First-principles data

Calculations on a (0001)-oriented surface of hexagonal Ga2Se3 (gallium sesquiselenide) (P6122) (d_slab = 12.8 Å) with HSE06@PBE yield an electron affinity χ of 4.37 eV.
Calculations on a (11-20)-oriented surface of hexagonal MoAs (molybdenum monoarsenide) (P63/mmc) (d_slab = 8.3 Å) with PBEsol yield an avg. NN distance r_NN of 2.423 Å, a vertical distance between the film's topmost and bottommost nuclei of 7.608 Å and a smallest interatomic separation of 2.313 Å.
Experiment gives bulk CuInTe2 (I-42d) a band gap of 0.95 eV. Calculations on a (1 1 0)-oriented surface of tetragonal CuInTe2 (copper indium ditelluride) (I-42d) (d_slab = 8.7 Å) with optB86b-vdW yield a calculated bandgap of 0.77 eV.
Experimentally, bulk CdS (wurtzite, P63mc) has a band gap of 2.5 eV. Calculations on a (10-10)-oriented surface of wurtzite cadmium monosulfide (d_slab = 7.1 Å) with HSE06@PBE yield a calculated smallest direct gap of 2.486 eV.
Calculations on Pt6NiIrSi8 (Cm) with PBEsol yield a V/N of 14.4 A^3/atom.
With HSE06, we obtain for a neutral V_Sb center (next to 6 Te) in a sheet of Sb2SeTe2 (periodic cell with 35 atoms) (remark: doubtful) an ionization potential (IP) of 5.87 eV.
Calculations on a (0 0 1)-oriented surface of monoclinic hafnium titanium silicide (HfTiSi4) (C2/m) (d_slab = 12.8 Å) with PBEsol yield a density of states within about 0.2 eV of the Fermi energy of 0.329 states/eV per atom.
With HSE06, we obtain for a 2D sheet of In2ICl an electron affinity χ of 2.54 eV.
With PBE, we obtain for a neutral O vacancy (site 4 of 8) in HfZr2TiO8 (Pm) (24-atom cell, from the pure elements) an energy of formation of 4.42 eV.
With PBE, we obtain for rhombohedral indium aluminum oxide (InAl3O6) (R3) an orientationally averaged effective hole mass (harmonic average) of 2.255 m0, a G_VRH of 108.4 GPa, an E_Hill of 275.4 GPa, a C11 of 384.7 GPa, a C12 of 151.0 GPa and a C13 of 99.64 GPa.
With MS2, we obtain for a neutral H_i center in rutile iridium(IV) oxide (biaxially strained by +0.75% in the (001) plane, cell of 24 atoms) a density of states within about 0.4 eV of the Fermi energy of 0.443 states/eV per atom.
Calculations on a (11-20)-oriented surface of hexagonal FePtNi2 intermetallic (P-6m2) (d_slab = 5.3 Å) with PBE yield a workfunction of 4.64 eV.
Calculations on rhombohedral La3Pd2 intermetallic (R-3) with PBEsol yield an E_f of -0.61 eV atom⁻¹.
With PBEsol, we obtain for orthorhombic WCuAl4 intermetallic (Cmme) an a of 5.221 Å, a lattice parameter b of 8.802 Å, a cell length c of 8.573 Å, a density of 5.990 g/cm3, an avg. NN distance r_NN of 2.573 Å and a smallest interatomic separation of 2.529 Å.
With PBEsol, we obtain for a neutral Co vacancy (4-fold site) in MgCo4O8 (R3m) (26-atom cell) an average outward breathing displacement of the defect's nearest neighbours of 0.144 Å and a maximum host-atom displacement Δr_max of 0.221 Å.
Calculations on a (0001)-oriented surface of phenacite-type trigermanium tetranitride (d_slab = 4.7 Å) with PBE yield a calculated bandgap of 0.33 eV.
With LDA, we obtain for YNi5 (P6/mmm) a density of states within about 0.4 eV of the Fermi energy of 1.110 states/eV per atom, a spin polarization near the Fermi level of -4.68 % and a largest single-site spin moment (m_max) of 0.070 μB.
With PBEsol, we obtain for a (0 1 0)-oriented surface of monoclinic ruthenium arsenide (RuAs4) (P21/c) (d_slab = 7.6 Å) (remark: doubtful: it includes the strain energy of another functional's geometry) a surface energy of 1.36 J/m².
With PBE+D3(BJ), we obtain for a neutral Ge_Si center (4-fold site) in rhombohedral Ge3Si3N8 (R-3m) (28-atom supercell, referenced to the pure elements) (remark: doubtful: it includes the strain energy of another functional's geometry) an energy of formation of 1.85 eV.
With r2SCAN, we obtain for a C_N center (site 3 of 4) in orthorhombic titanium niobium nitride (Ti2NbN3) (Pmmm) (16.7% C doping) an a of 3.053 Å, a lattice parameter b of 4.315 Å, a cell length c of 9.162 Å, an average bond length at the dopant site (6 nearest neighbors) of 2.138 Å and a volumetric strain based on volume per atom of 0.968 %.
With HSE06@PBE, we obtain for a (1 1 0)-oriented surface of chalcopyrite BeSiAs2 (d_slab = 7.5 Å) an ionization potential (IP) of 5.58 eV.
In the lab, CuCl2 (C2/m) shows a formation enthalpy of -52 kcal/mol (298 K). With PBE+D3(BJ), we obtain for tolbachite (copper dichloride) an E_f of -0.56 eV atom⁻¹.
Calculations on orthorhombic chromium(III) vanadate with PBEsol yield an E_f of -2.24 eV atom⁻¹.
With PBEsol, we obtain for a neutral V_B center in trigonal GaBN2 (P3m1) (periodic cell with 36 atoms) (remark: doubtful: the moment doesn't fit the electron count, so bands are partly filled on this k-mesh) a calculated width of the largest electronic gap close to E_F of 3.068 eV and a calculated energy of the lowest unoccupied state relative to the highest occupied state of 0.000 eV.